DFT results

When ZnCd2MgS2O2 (#6) is calculated with rMS-RPBEl, the CBM effective mass is 0.19 m₀.
When ZnCuAuTa (#216) is calculated with r2SCAN, the mean atomic volume is 15.3 Å³ per atom.
When GaAlTe2Se (Cm) is calculated with MACE-MPA-0 (machine-learned potential), the mean atomic volume is 30.3 Å³ per atom.
We ran PBEsol on AlRhCuNb (#99) and found that its mean atomic volume is 14.0 Å³ per atom.
When titanium ditelluride (TiTe2) (#194) is calculated with HSE12, the calculated band gap is 0.00 eV. Experimentally, TiTe2 (P-3m1) has a band gap of 0 eV (metallic, no gap).
When Sr6AsN (#12) (-1% uniaxial strain along [100]) is calculated with PBEsol, the mean atomic volume is 38.0 Å³ per atom.
When LuSc3N4 (P4/mmm) is calculated with HSE06 (remark: doubtful), the calculated direct band gap is 0.748 eV.
We ran LDA (VWN) on In2LaCsI6 (#146) (+1.6% biaxial strain in the (0001) plane, other dimensions held) and found that its calculated band gap is 2.16 eV.
We ran vdW-DF on InRbCs2F6 (#148) and found that its mean atomic volume is 22.2 Å³ per atom.
When Al4CuRh (#156) is calculated with PBEsol (remark: without LO-TO splitting), the highest optical phonon frequency at Γ is 353 1/cm.
When WMoS4 (P-6m2) (-3% uniaxial strain along [11-20], other dimensions held) is calculated with PET-OMAD-S+D3(BJ) (machine-learned potential), the lowest optical phonon frequency at Γ (imaginary shown as negative) is 35.61 1/cm.
When ZnFe2MnN (#123) is calculated with r2SCAN (remark: without LO-TO splitting), the highest optical phonon frequency at Γ is 718 1/cm.
When delta′-Ti2N (I41/amd) (-3% biaxial strain in the (100) plane, other dimensions held) is calculated with PET-OMAD-S (machine-learned potential), the lowest optical phonon frequency at Γ (imaginary shown as negative) is 231.9 1/cm.
We ran PBEsol on GaNi2Mo (#123) and found that its electrical resistivity at 300 K is 17.5 uOhm cm.
When HfNbC (#156) is calculated with r2SCAN, the resistivity–mean free path product in the basal plane is 8.751 10⁻¹⁶ Ω m² and the ρλ product along [001] is 8.965 10⁻¹⁶ Ω m².
We ran r2SCAN on SrRaBr4 (#166) (+1% biaxial strain in the (0001) plane) and found that its mean atomic volume is 37.8 Å³ per atom.
When Cs6AgAuO2 (P-6m2) is calculated with SevenNet-0+D3(BJ) (machine-learned potential), the mean atomic volume is 36.8 Å³ per atom.
We ran PBEsol on PdNiCo4Y6 (#139) and found that its lowest optical phonon frequency at Γ (imaginary shown as negative) is 65.84 1/cm.
When V2HfCN2 (#107) is calculated with MACE-MPA-0 (machine-learned potential), the compression modulus is 261 GPa.
We ran PET-OMAD-S (machine-learned potential) on AlInO3 (#148) and found that its elastic stiffness coefficient c44 is 86.94 GPa, its Voigt-Reuss-Hill Poisson ratio ν_VRH is 0.293, its aggregate compressional wave velocity V_P is 7.288 km/s, its polycrystalline shear wave velocity is 3.946 km/s and its Θ_D (elastic) is 597.4 K.
When GaIn2BSb2As2 (#25) (on the lattice of In2GaBSb2P2) is calculated with PET-OMAD-S (machine-learned potential) (remark: doubtful: it relaxed to a cell whose proportions differ from the given one's by over 8%), the lowest optical phonon frequency at Γ (imaginary shown as negative) is 24.56 1/cm.
When MgK2GeTe4 (#121) is calculated with PBEsol (remark: without LO-TO splitting), the highest optical phonon frequency at Γ is 261 1/cm.
When SnCuTe2 (#166) is calculated with PBEsol, the mean atomic volume is 24.4 Å³ per atom.
When ZrSi5C4Ge2 (#156) is calculated with PET-MAD-S 1.6 (machine-learned potential) (remark: without LO-TO splitting), the highest optical phonon frequency at Γ is 856 1/cm.
We ran MACE-MPA-0 (machine-learned potential) on LaCsSe2O8 (#164) and found that its elastic stiffness coefficient c44 is 8.25 GPa, its Voigt-Reuss-Hill Poisson ratio ν_VRH is 0.325, its aggregate compressional wave velocity V_P is 3.349 km/s, its polycrystalline shear wave velocity is 1.704 km/s and its Θ_D (elastic) is 200.9 K.
We ran HSE06 on SnIn2ZnN4 (#82) (+4.5% shear strain between [100] and [001]) and found that its calculated band gap is 0.75 eV.
We ran HSE06 on AgCuCdSiS4 (I-4) and found that its mean atomic volume is 20.9 Å³ per atom.
When Sc4As3Se (#65) (on the lattice of Sc4As3S) is calculated with optB86b-vdW, the density of electronic states g(E) within roughly 0.2 eV on either side of the Fermi level is 0.245 states/eV per atom.
When CaSrNI (#186) is calculated with r²SCAN+D4 (remark: without LO-TO splitting), the highest optical phonon frequency at Γ is 449 1/cm.
We ran r2SCAN on chalcopyrite magnesium germanium phosphide (+1.5% shear strain between [100] and [001]) and found that its lowest optical phonon frequency at Γ (imaginary shown as negative) is 114.8 1/cm.
We ran LDA on Cd3S2Se (R3m) and found that its calculated band gap is 0.43 eV.
When delafossite AgInO2 (R-3m) (-1% uniaxial strain along [11-20]) is calculated with mBEEF, the mean atomic volume is 14.9 Å³ per atom. Experiment gives unstrained AgInO2 (R-3m) a volume of 14.63 Å³/atom (diffraction).